MGGAC gives Rb₂GeClBr₅ (I4mm) (biaxially strained by +1.6% in the (001) plane) (remark: doubtful) a hole mass (harmonic mean over directions) of 1.486 m_e. r2SCAN+D3(BJ) gives SbNSe (P2₁/c) a mean electron mass of 0.73 electron masses. PBEsol gives tetragonal TiZn₂O₄ (biaxially strained by -0.75% in the (001) plane) (remark: doubtful) a hole mass (harmonic mean over directions) of 1.622 m_e. PBEsol gives Al₂In₄P₃Sb₂As (R3) (biaxially strained by -0.75% in the (101̄0) plane) a volume of 26.5 Å³ per atom. r2SCAN-L predicts that SnSc₄PTe₂ (P2/m) (remark: doubtful: it includes the strain energy of another functional's geometry) has an energy of formation of -1.20 eV per atom. WC predicts that IrTiY₂Si₂ (P4̄m2) has a net moment of 0.05 μB per atom. r²SCAN predicts that Ta₄Nb₂Zr₂SiGe₃ (I4mm) (+1.6% [001] uniaxial strain) has a mean transverse strain of -0.316 %. PBEsol gives RhFeCrGe (F4̄3m) a volume of 12.4 Å³ per atom. HSE06 predicts that Rh₃Nb (P6₃/mmc) has a volume of 14.2 Å³ per atom. Experimentally, Rh3Nb (Pm-3m) has a volume of 14.43 Å³/atom (diffraction). DSH predicts that HfSnO4 (P-3m1) has a computed smallest direct gap of 4.922 eV. B1WC gives Ti₂In₂O₇ (C2/m) (biaxially strained by +2% in the (001) plane) a computed band gap of 4.48 eV. PET-OMAD-S (machine-learned potential) gives Co₄NbTi₂Ge₄ (Immm) (biaxially strained by -0.75% in the (010) plane) an energy relative to the unstrained cell of 1.497 meV/atom and a mean in-plane stress, positive in tension of -2.348 GPa.